According to r2SCAN+rVV10, InAl4Sb5 in I-4 has a calculated bandgap energy of 1.42 eV.
At the HSE06 level, Lu4Ga2O9 in P21/c shows a formation energy per atom of -3.09 eV per atom.
At the HSE06 level, tetragonal CuMg3O4 in P4_122 shows a position of the strongest IR peak (HSE06) of 439 cm^-1, a HSE06 IIR of the most intense line of 2726 km/mol per formula unit, a summed intensity of all IR-active modes per unit volume with the HSE06 hybrid functional of 64.27 km/mol per Å³, a fraction of the total IR intensity in the strongest line (HSE06) of 57 % and a highest Γ-point phonon frequency without LO–TO splitting (HSE06) of 601 cm^-1.
At the r2SCAN+rVV10 level, monoclinic BiGeSbO5 in Cc shows a magnetization M of 0.00 μB per atom.
At the the Boltzmann equation for a metal (on r2SCAN's electron-phonon coupling, with PBEsol's spin-orbit correction) level, tetragonal In2BiTe in P4/mmm (spin-orbit: if heavy) shows a resistivity due to phonon scattering at 300 K, calculated with the r2SCAN functional and any correction for spin-orbit interaction of 33.35 μΩ-cm, an electrical resistivity due to phonon scattering at 300 K in the direction of highest conductivity (r²SCAN plus any spin-orbit coupling correction) of 32.64 μΩ-cm, a ρ_max/ρ_min over directions (r2SCAN, SOC-corrected where applicable) of 1.03, a r2SCAN electron mean free path at 300 K, including any spin-orbit correction of 5.6 nm, a τ_Drude (300 K, r2SCAN, SOC-corrected where applicable) of 4.7 fs and a r2SCAN resistivity of a square wire of width 8 nm at 300 K, including any spin-orbit correction of 40.9 μΩ-cm.
At the r2SCAN+rVV10 level, a (101)-oriented surface of tetragonal CdZnSn2As4 in I-4 shows a surface energy of 0.86 J m⁻².
At the r2SCAN+rVV10 level, PbSnGe2Te4 in R3m (temperature: 300) shows a r2SCAN-BTE phonon thermal conductivity at 300 K, maximised over all directions of 1.16 W/mK, a κL (avg., isotopically pure, 300 K, r2SCAN-BTE) of 1.04 W/mK, a τ_4ph⁻¹/τ_tot⁻¹ for heat-carrying modes (r2SCAN-BTE, T = 300 K) of 16.1 %, a r2SCAN BTE mean free path Λ50 at 50% thermal conductivity accumulation at 300 K of 4.8 nm, a lattice thermal conductivity κa at 300 K from r2SCAN BTE calculations of 1.16 W/mK and a κ_lat,b (300 K, BTE, r2SCAN) of 1.16 W/mK.
At the r2SCAN level, the (111) surface of AgCuO2 in P21/c shows a surface energy of 1.03 J m⁻².
According to r2SCAN, tetragonal yttrium dicarbide in I4/mmm has a cell volume per atom of 13.9 Å³ per atom. When it is measured, the volume is 13.95 Å³/atom (diffraction).
According to r2SCAN+rVV10, CsGaSe2-mC64 in C2/c (temperature: 300) has a c-axis phonon thermal conductivity κph at T = 300 K (Boltzmann transport equation, r²SCAN meta-GGA) of 0.43 W/mK.
According to r2SCAN+U, monoclinic TlCuO in P2_1/m has a calculated bandgap energy of 1.22 eV.
According to r2SCAN, a (001)-oriented surface of orthorhombic Ba2LaAs2Cl in Pmmn has a surface energy of 0.29 J m⁻².
According to r2SCAN+U, RhMoO4 in Cmmm has a compression modulus of 259 GPa.
According to r2SCAN, a (110)-oriented surface of triclinic barium orthotellurate in P-1 has a surface energy of 0.96 J m⁻².
According to r2SCAN, tetragonal CaTiPd2Bi2 in I-42d has a modulus of rigidity of 37 GPa and an E-modulus of 98 GPa.
According to r2SCAN, a (112)-oriented surface of tetragonal OsBeGe in P4/nmm has a work function Φ of 4.97 eV.
At the anisotropic Eliashberg theory in r2SCAN level, trigonal ScAl4Ti5N10 in P3m1 (spin-orbit: if heavy) shows a r2SCAN superconducting critical temperature from the anisotropic Eliashberg equations with any spin–orbit coupling (SOC) correction applied of 9.2 K.
According to r2SCAN, a (310)-oriented surface of cubic GaSn7 in P-43m has a surface energy of 0.66 J m⁻².
At the r2SCAN+rVV10 level, orthorhombic ZnInOF3 in Amm2 shows a cell volume per atom of 12.5 Å³ per atom.
At the PBEsol level, tetragonal Co3BeSi4 in P4/mmm shows a compression modulus of 189 GPa.
According to r2SCAN+rVV10, Cs8Rb9O4 in P-3 has a density of 2.55 g/cm3, an energy relative to competing phases of 47 meV per atom, an E_coh of 1.83 eV per atom and a density of states at the Fermi level of 0.42 per eV per atom.
At the r2SCAN+rVV10 level, cubic aluminum phosphide shows a formation energy per atom of -0.73 eV per atom. Experimentally, it has a formation enthalpy of -164.5 kJ/mol, or -0.8525 eV/atom (298 K, relative to white phosphorus).
At the r2SCAN level, monoclinic Li3BC2 in C2/m shows a formation energy per atom of -0.20 eV per atom.
At the r2SCAN level, orthorhombic Zr3S4 in Cmmm shows a width of the spectral range with hyperbolic behavior of 0.00 eV, a chroma C* of 46, a L* value of 79, a color coordinate a* of -1, a b* value of 46 and a lowest plasma energy Ep over electric-field directions of 4.58 eV.
At the r2SCAN level, Sr4LaBiTe4 in I4/m shows a cell volume per atom of 37.6 Å³ per atom.
According to r2SCAN+rVV10, the (221) surface of BiGeO4 in P2/c has a surface energy of 0.82 J m⁻².
According to r2SCAN, a (10-12)-oriented surface of hexagonal BaCaHg4 in P6/mmm has a work function Φ of 2.98 eV.
At the r2SCAN level, triclinic Cu2Te2Se in P-1 shows a density of 6.28 g/cm3, an energy relative to competing phases of 105 meV per atom, an E_coh of 2.98 eV per atom and a density of states at the Fermi level of 0.22 per eV per atom.
At the r2SCAN, averaged at 300 K, over all directions level, TlF3 in R-3c shows a direction-averaged hole mass of 1.89 m0.
At the r2SCAN level, the (010) surface of SrCo2Al9 in Cmc21 (no spin) shows a work function Φ of 3.25 eV.
At the a thermal average over PBEsol's bands (fitted to HSE06's, with spin-orbit coupling) level, tetragonal BeGeN2 in I-42d (carriers: holes) shows a hole transport effective mass m*σ from HSE06 bands of 0.850 m0.
According to r2SCAN+rVV10, Sm3InS in Pnma has a formation energy per atom of -1.22 eV per atom.